Within LDA, InSc2AlN4 (P-4m2) (+1.5% biaxial strain in the (001) plane, other dimensions held) is found to have an electron effective mass of 0.33 m₀.
Within rev-vdW-DF2, PbGeO2 (Cmc21, orthorhombic) (using the SnGeO2 cell parameters) is found to have an average nearest-neighbor distance ⟨d_NN⟩ of 2.011 angstrom and a mean distance d_avg of the 4 nearest atoms from the Pb site of 2.426 angstrom.
the tantalum tungsten molybdenum selenide Ta2WMoSe8 (Pmm2, orthorhombic) ((010) biaxial strain, ε = +3.6%) was studied in LDA (remark: doubtful), where its density of states N(E) averaged over approximately E_F ± 0.4 eV equals 0.462 states/eV per atom.
Within PBE, intermetallic RuRh (C2/m, monoclinic) ((100) biaxial strain, ε = -0.8%) is found to have a d_max from Ru to its first coordination shell of 2.706 angstrom and a lattice strain perpendicular to the (100) planes of 0.373 %.
Pb2CGe (R3m, rhombohedral) (strained +1.8% in shear between [0001] and [1-100]) was studied in PBEsol (remark: doubtful), where its mean magnitude of the group velocity on the Fermi surface equals 8.106 10⁵ m/s.
Ca3TiCP2 (P-6m2, hexagonal) was studied in PBE, where its atomic volume equals 22.3 Å3/atom.
the cesium potassium platinum fluoride CsKPtF6 (F-43m, cubic) was studied in PET-OMAD-S+D3(BJ) (machine-learned potential), where its lowest q = 0 optical phonon frequency ν_opt (minus sign if imaginary) equals 54.45 cm-1.
Within PBEsol, MgCdNF (P3m1, trigonal) ((0001) biaxial strain, ε = +1.5%) is found to have a lowest q = 0 optical phonon frequency ν_opt (minus sign if imaginary) of 73.67 cm-1.
Within PBEsol, a 2D sheet of SbAlSe2Te (using the SbScSe2Te cell parameters) is found to have a lowest q = 0 optical phonon frequency ν_opt (minus sign if imaginary) of 34.47 cm-1.
Within PBEsol, the titanium tantalum aluminum carbide Ti3Ta3Al2C4 (P3m1, trigonal) ((10-10) biaxial strain, ε = +1%) is found to have a density of states N(E) averaged over approximately E_F ± 0.4 eV of 0.323 states/eV per atom, a strain energy per atom of 3.494 meV per atom and a direction-averaged in-plane stress σ_ip (positive for tension) of 4.181 GPa.
AgAl (Pmmn) was studied in LDA, where its density of states N(E) averaged over approximately E_F ± 0.2 eV equals 0.248 states/eV per atom and its mean magnitude of the group velocity on the Fermi surface equals 9.137 10⁵ m/s.
the hafnium zirconium molybdenum nitride HfZrMoN3 (Imm2, orthorhombic) was studied in PBEsol, where its formation energy equals -1.28 eV/atom.
Within PBE, RuBC (P63mc, hexagonal) is found to have a density of states N(E) averaged over approximately E_F ± 0.2 eV of 0.584 states/eV per atom.
Within PBE, Cd2SSe (R3m, rhombohedral) is found to have an atomic volume of 27.9 Å3/atom.
WReS3Se (P3m1) was studied in HSE06, where its magnetization M equals 0.12 μB/atom.
Within PBEsol, CuSe (P42/mmc) is found to have an atomic volume of 20.5 Å3/atom. In the lab, CuSe (P63/mmc) shows a volume of 19.31 Å³/atom (diffraction).